When Mn2 Na1 Ni1 O6 (Cmcm) is calculated with r²SCAN, the calculated minimum direct band gap is 1.01 eV.

We ran r2SCAN+U on Ag1 Co1 O8 S2 (P-1) and found that its density ρ is 4.03 g cm⁻³ and its energy above the lowest-energy combination of other phases is -3 meV per atom.

We ran r2SCAN+rVV10 on Hg2 O1 (P2/c) and found that its volume is 18.5 Å^3/atom.

We ran DD-r2SCANH with spin-orbit coupling on Li2CdSiS4 (Pmn21) and found that its difference between the lowest direct and fundamental band gaps (E_dir − E_g) in DD-r2SCANH is 0.04 eV.

In experiments on Fe2 O3 (α, R-3c), the density is 5.24 g/cm³ (mineral). We ran r2SCAN+U on Fe2 O3 (C2/m) and found that its density ρ is 4.78 g cm⁻³.

We ran HSE on Ca1 O4 W1 (I41/a) and found that its calculated minimum direct band gap is 5.68 eV.

When Rb2CoPdF6 (P4/mmm) is calculated with r2SCAN+U, the largest atom-resolved magnetic moment is 2.59 μB and the magnetic energy difference ΔE = E_other − E_FM (lowest-energy other order) is -174 meV per magnetic atom.

When F7 K1 V2 (Imma) is calculated with r2SCAN+U+rVV10, the largest atom-resolved magnetic moment is 1.55 μB.

We ran r2SCAN+rVV10 on Rb2Ge5S11 (P1) and found that its magnetic moment is 0.00 μB per atom.

In the lab, AgSbTe2 (rocksalt (B1), disordered Ag/Sb, Fm-3m) shows a bulk modulus of 45 GPa (powder, 300 K, high-pressure X-ray diffraction). We ran r2SCAN+rVV10 on D4-ordered AgSbTe2 and found that its bulk modulus B is 58 GPa.

When Pt3 W1 (P63/mmc) is calculated with GGA-PBE, the magnetic moment is 0.00 μB per atom.

We ran r2SCAN+U on CaTiO3 (R-3) and found that its magnetic moment is 0.00 μB per atom.

When Hg1 Pt1 Se3 (P-31c) is calculated with HSE, the calculated minimum direct band gap is 1.54 eV.

Experiment gives CuCl2 (C2/m) a formation enthalpy of -220.1 kJ/mol (298 K). When CuCl2 (P42/mnm) is calculated with r2SCAN+rVV10, the ΔE_f is -0.79 eV/atom.

When B2 LuIr (Pm-3m) is calculated with r²SCAN, the magnetic moment is 0.00 μB per atom.

We ran r²SCAN on TaCoSb (F-43m) and found that its density ρ is 11.54 g cm⁻³, its energy above the lowest-energy combination of other phases is 214 meV per atom, its cohesive energy per atom is 5.16 eV/atom and its total DOS at the Fermi energy is 0.95 per eV per atom.